Simulation summary

Compound & Symmetry & Case & Functional & Result & measured \\
\hline
ZnTe & F-43m & - & the study of doping limits (r2SCAN, against HSE06's band edges) & p-type doping limit relative to the valence band maximum -0.57 eV; EC − EF at the n-type doping limit 0.37 eV; larger of the n-type and p-type doping limits 0.37 eV & - \\
Li4MgHg & P21/m & (100) surface & DFT-r2SCAN & WF 3.10 eV & - \\
rhombohedral CuGeAsSe (0001) & R3m, #160 & - & r2SCAN+rVV10 & surface formation energy 0.52 J m-2 & - \\
Pd5Te6 & C2/m & - & DFT-r2SCAN & net spin moment 0.00 μ_B/atom & - \\
hexagonal Ti₃V₂Ge₃ & P6₃/mcm, #193 & - & r2SCAN+rVV10 & shear modulus of elasticity 92 GPa; Young's modulus 229 GPa & - \\
monoclinic Fe₄Co & C2/m, #12 & - & DFT-r2SCAN & ΔEf -0.10 eV/atom & - \\
orthorhombic CaY₅Ag₆ (010) & Cmmm, #65 & - & DFT-r2SCAN & r2SCAN-calculated adsorption energy E_ads for H₂O -0.99 eV; r2SCAN-calculated adsorption energy E_ads for NH₃ -1.05 eV; E_ads(H₂O) − E_ads(NH₃) (r2SCAN) 0.063 eV & - \\
CrIr3 & Pm-3m & - & DFT-r2SCAN & theoretical density 18.94 g/cm^3; energy above the lowest-energy combination of other phases -38 meV atom⁻¹; cohesive energy of the solid 6.44 eV/atom; D(EF) 0.70 per eV per atom & - \\
orthorhombic perovskite sodium metatantalate & Pnma, #62 & ISPIN = 1 & DFT-r2SCAN & ΔEf -2.90 eV/atom & NaTaO3 (orthorhombic perovskite, Pnma): formation enthalpy = -1378 kJ/mol (powder, 298 K, oxide melt solution calorimetry with thermochemical cycle) \\
tetragonal Pd₇CdAs₂ & I4/mmm, #139 & - & DFT-r2SCAN & calculated band-gap energy 0.00 eV & - \\
monoclinic TiGa₁₅Bi₈P₈ & C2, #5 & - & r2SCAN+rVV10 & shear modulus of elasticity 33 GPa; Young's modulus 85 GPa & - \\
hexagonal Y₃Rh₂Cd₃ & P6̄2m, #189 & - & DFT-r2SCAN & theoretical density 7.48 g/cm^3; energy above the lowest-energy combination of other phases 2 meV atom⁻¹; cohesive energy of the solid 3.92 eV/atom; D(EF) 0.82 per eV per atom & - \\